DFT results

1. Ba4PBiO (I4mm): GGA-PBEsol calculated band gap 0.5 eV
2. CsIF2 (No. 194): DD-r²SCANH+SOC calculated band gap 6.0 eV
3. Sr3GeN3 (No. 148), with the lattice vectors of Ca3GeN3: r²SCAN+SOC calculated band gap 0.3 eV
4. Hf3Al2B4 (No. 155), +1.6% uniaxial strain parallel to [1-100]: HISS calculated band gap 0.0 eV
5. HfZr2TiO8 (No. 111): RS-DDH calculated band gap 5.4 eV
6. Ga4AlAs3N2 (C2), at 16 GPa: HSE calculated band gap 1.5 eV
7. Mo2ZrCN2 (No. 156): OFR2 calculated band gap 0.0 eV
8. TlP (I4/m), at 1 GPa: r²SCAN-L calculated band gap 0.0 eV
9. InGa3P2As2 (No. 160): HSE calculated band gap 1.0 eV
10. rhombohedral BaTiO3, under biaxial strain of +2% in the (10-10) plane: RS-DDH calculated band gap 4.0 eV [experimental value: unstrained BaTiO3 (P4mm): band gap = 3.1 eV (bulk)]
11. ScNaO2 (R-3m): vdW-DF-cx calculated band gap 2.0 eV
12. Cd2Pb2S3Te (No. 160): r²SCAN calculated band gap 1.0 eV
13. MgB2SeS3 (No. 8): B3LYP+SOC calculated band gap 3.3 eV
14. MgZn2S3 (No. 156), at a pressure of 2 GPa: mBJ calculated band gap 4.0 eV
15. Rb4Au2HCl (No. 10): HISS calculated band gap 3.2 eV
16. CdInSbSe (No. 160): HSE calculated band gap 0.4 eV
17. HfTiZnIn (P4mm): HISS calculated band gap 0.0 eV
18. Mn2OSe (No. 122), with the lattice vectors of Zn2OSe: PBEsol+DMFT calculated band gap 2.1 eV
19. WPt2S6 (No. 12): SCAN+rVV10 calculated band gap 0.0 eV
20. Y3BiS4Se2 (Pm): r²SCAN+D3(BJ) calculated band gap 2.2 eV
21. Mg2ZnO3 (No. 139), under uniaxial strain of +2.4% in the [110] direction, other dimensions fixed: evGW0@PBEsol calculated band gap 4.7 eV
22. CdO (No. 154), with the lattice vectors of HgO: rVV10 calculated band gap 0.0 eV [experimental value: unstrained CdO (Fm-3m): band gap = 0.8 eV]
23. Ba2SiO4 (Fddd): HSE calculated band gap 5.6 eV
24. La3LuS4 (Cmmm): HSE calculated band gap 0.0 eV